We ran r²SCAN on Zn3Ta2O8 (C2/c) and found that its computed least direct gap is 4.26 eV. Experimentally, it has a band gap of 4.5 eV (powder, UV-Vis diffuse reflectance).